tetragonal Cd4ZnS5 in I-4m2 by PET-MAD-S 1.6 (machine-learned potential) => VRH shear modulus G 18.28 GPa, E_Hill 49.99 GPa, C11 92.05 GPa, C12 37.46 GPa, C13 56.36 GPa, C33 81.19 GPa
tetragonal BaMgBi2 in I4/mmm by r2SCAN => volume 35 Å3/atom
monoclinic V2RuIrRh8 in C2/m by HSE12s => electronic density of states near the Fermi level (within about 0.4 eV) 0.597 states/eV per atom
trigonal CdBAsO5 in P3121 by HSE06 => calculated E_g^dir 3.581 eV
Sc3InGaN5 in Imm2, -3% biaxial strain in the (001) plane by PBEsol => harmonic mean of the directional hole effective masses 0.449 m₀, total energy per atom referenced to zero strain 29.89 meV per atom, mean in-plane stress (negative in compression) -14.61 GPa
orthorhombic Zr2MnIr2NiAl2 in Fmm2 by r2SCAN => formation energy -0.7 eV atom⁻¹
orthorhombic Ti3V2Co3 in Immm by MACE-MPA-0 (machine-learned potential) => VRH shear modulus G 56.39 GPa, E_Hill 153.3 GPa, isotropic Poisson ratio (VRH) 0.359, longitudinal wave velocity of the polycrystalline aggregate 6.239 km s⁻¹, aggregate shear-wave velocity V_S 2.927 km s⁻¹, θ_D from elastic constants 413.9 K
Ca2Rh in I4/mmm by PBEsol (remark: doubtful) => average electron speed at the Fermi level 5.627 10⁵ m/s
tetragonal LiZrPdAl in P42/mmc by PBEsol+DMFT => largest screened d-shell local moment in the paramagnetic phase 0.021 μ_B, largest instantaneous d-shell magnetic moment 0.776 μ_B, quasi-particle mass in units of the bare band mass 1.007
monoclinic HfZrVTe6 in Cm, opposite spins on successive (001) layers by HSE06+D3(BJ) => net spin moment 0.0 Bohr magnetons per atom
VCo2Al in P4/mmm by r2SCAN => volume 12 Å3/atom
SrCaZnP2 in Cmc21, -3% biaxial strain in the (001) plane by PBEsol => total energy per atom referenced to zero strain 16.12 meV per atom, mean in-plane stress (negative in compression) -3.835 GPa
tetragonal ZnS in P42/mnm by rVV10 => calculated energy gap 2.0 eV [measured: ZnS (F-43m): band gap = 3.7 eV (295 K, optical transmission)]
tetragonal AgPbOBr in P4/nmm, at a pressure of 3 GPa by HSE06 => calculated energy gap 1.4 eV
tetragonal Ni5CuSi4 in P4/mmm by revTPSS => calculated energy gap 0.0 eV
rhombohedral IrSn in R-3m by PBEsol => bulk modulus 180 GPa
orthorhombic AgAuIn8 in C222 by r2SCAN => volume 25 Å3/atom
L12 CrPt3 in Pm-3m, (110) biaxial strain, ε = +3% by CHGNet 0.3.0 (machine-learned potential) => volume 15 Å3/atom [measured: unstrained CrPt3 (Pm-3m): volume = 14.52 Å³/atom (diffraction)]
orthorhombic Ni3Cu3Ga2 in Pmmm by PBEsol => formation energy -0.3 eV atom⁻¹
MgZrHg in P4/nmm, on the lattice of MgZrZn by r2SCAN => bulk modulus 110 GPa
tetragonal CrMnNi6 in P4/mmm by LDA => net spin moment 0.7 Bohr magnetons per atom
trigonal Pb5CdSeTe5 in P3m1 by PBEsol => formation energy -0.4 eV atom⁻¹
hexagonal ZnTe in P6422, (10-10) biaxial strain, ε = -3% by QSGW => calculated E_g^dir 1.684 eV [measured: unstrained ZnTe (F-43m): band gap = 2.26 eV (bulk)]
tetragonal Pd3Ni3GeSi5 in P4mm by PBEsol => formation energy -0.5 eV atom⁻¹
antiperovskite Ca3SnO in Pm-3m, at a pressure of 1 GPa by LDA => volume 20 Å3/atom [measured: Ca3SnO (Pm-3m) at ambient pressure: volume = 22.59 Å³/atom (diffraction)]
cubic Na3SF in Pm-3m by LDA => volume 16 Å3/atom
monoclinic Hg3Cu7 in C2/m by r2SCAN => volume 14 Å3/atom
PtPdRu6Si4 in Pm by r2SCAN => electronic density of states near the Fermi level (within about 0.4 eV) 0.689 states/eV per atom
tetragonal BeMg3S4 in I-42m by HSE06 => formation energy -1.4 eV atom⁻¹
orthorhombic NiSeO3 in Pnma, (001) biaxial strain, ε = -1.5% by HSE06 (remark: not the ground state) => electron effective mass 1.24 m₀
tetragonal YbMn2Ge2 in I4/mmm, (001) biaxial strain, ε = +0.8% by PBEsol (remark: not the ground state) => volume 16 Å3/atom [measured: unstrained YbMn2Ge2 (I4/mmm): volume = 17.89 Å³/atom (diffraction)]
monoclinic AlNbO4 in C2/m, +0.8% uniaxial strain along [010] by r2SCAN => first-shell Al bond distance (max.) 1.962 angstrom, average transverse strain -0.204 %